{"formula": "tetragonal FeRh5Ga4", "sg": "P4/mmm", "case": "(1 1 0) surface plane, 6.3 Å thick film", "xc": "r2SCAN+rVV10", "density of states within about 0.2 eV of the Fermi energy [states/eV per atom]": 0.492, "spin polarization near E_F [%]": -20.74, "maximum local spin moment [Bohr magnetons]": 3.519}
{"formula": "Mg2RuPt9", "sg": "P4/mmm", "xc": "mBEEF", "density of states within about 0.4 eV of the Fermi energy [states/eV per atom]": 0.901}
{"formula": "ScTeI", "case": "substitutional S on the Te site in a sheet, 1 in every 12 substituted", "xc": "HSE06 hybrid DFT", "remark": "doubtful", "ionization energy [eV]": 5.8}
{"formula": "triclinic TlMo2O2Cl7", "sg": "P-1", "case": "neutral antisite Tl on the Mo sublattice (5-fold site), 24-atom supercell, elemental reference states", "xc": "WC", "remark": "doubtful: it includes the strain energy of another functional's geometry", "defect formation enthalpy ΔH_f [eV]": 4.8}
{"formula": "AuSnSb", "sg": "Pbca", "xc": "DFT (PBEsol)", "formation energy per atom [eV per atom]": -0.2}
{"formula": "orthorhombic ZrRhIn", "sg": "Amm2", "xc": "HSE06 hybrid DFT", "calculated band gap [eV]": 0.0}
{"formula": "MgGdIn", "sg": "P-62m", "case": "neutral Ar interstitial, 27-atom cell", "xc": "r2SCAN meta-GGA", "total spin magnetic moment of the cell [Bohr magnetons]": 65.15, "maximum local spin moment [Bohr magnetons]": 6.913}
{"formula": "Y2MoWAs6", "sg": "Pm", "xc": "MACE-MPA-0 (machine-learned potential)", "largest normal-mode wavenumber at the simulation cell's Brillouin-zone center [cm^-1]": 239.9, "YWAs3–YMoAs3 mixing energy (P21/m endmembers as reference) [meV per atom]": 1.410}
{"formula": "BaScCuSe3", "sg": "P21/m", "xc": "TM", "remark": "doubtful: it includes the strain energy of another functional's geometry", "formation energy per atom [eV per atom]": -1.5}
{"formula": "tetragonal Ti5TaSb2", "sg": "P-4m2", "case": "neutral antisite Ta on the Sb sublattice, 32-atom supercell", "xc": "r2SCAN meta-GGA", "average outward displacement of the defect's nearest neighbors [angstrom]": -0.063, "largest displacement magnitude among host-lattice atoms [angstrom]": 0.101}
{"formula": "tetragonal chromium nitride (CrN)", "sg": "I4/mmm", "case": "substitutional Cd on the Cr site, 1 in every 16 substituted", "xc": "DFT (PBEsol)", "density of states within about 0.4 eV of the Fermi energy [states/eV per atom]": 0.752, "spin polarization near E_F [%]": 7.81, "total spin magnetic moment of the cell [Bohr magnetons]": 2.661, "maximum local spin moment [Bohr magnetons]": 2.086}
{"formula": "tetragonal BaIn2Ga2", "sg": "I4/mmm", "xc": "r2SCAN meta-GGA", "formation energy per atom [eV per atom]": -0.5}
{"formula": "post-perovskite MgGeO3", "sg": "Cmcm", "xc": "DD-PBE0", "calculated widest DOS gap near the Fermi level E_F [eV]": 5.804, "calculated E_LUMO − E_HOMO [eV]": 5.804, "observed": "MgGeO3 (Pbca): optical gap = 5.68 eV (polycrystal, 295 K, diffuse reflectance)"}
{"formula": "tetragonal Ti6MoCu", "sg": "I4/mmm", "xc": "MACE-MPA-0 (machine-learned potential)", "incompressibility [GPa]": 130}
{"formula": "tetragonal LiSr2RuO6", "sg": "I4/m", "case": "(1 0 0) surface plane, 5.4 Å thick film", "xc": "DFT-LDA", "maximum local spin moment [Bohr magnetons]": 0.845}
{"formula": "monoclinic VSnS4", "sg": "P2_1/c", "case": "(0 0 1) surface plane, 6.2 Å thick film", "xc": "PBEsol+DMFT", "maximum long-time d-shell magnetic moment in the paramagnetic phase [Bohr magnetons]": 1.087, "largest instantaneous d-electron local moment [Bohr magnetons]": 1.897}